First-principles data

## Ba2LaRuO6 (P-1, triclinic), +1% biaxial strain in the (100) plane
vdW-DF-C09 results
remark: not the ground state
net spin moment: 0.30 μB per atom

## L12 Fe$_{3}$Ge, -1.6% biaxial strain in the (001) plane
LDA results
near-Fermi-level density of states (DOS, window half-width ≈ 0.2 eV): 0.946 states/eV per atom
Fermi velocity averaged over the Fermi surface: 2.043 10⁵ m/s
spin polarisation near the Fermi level: -66.58 %
maximum local spin moment: 2.141 μ_B
measured: unstrained Fe3Ge (Pm-3m): ordered moment 2.2 μB (for Fe, magnetization and Mossbauer spectroscopy)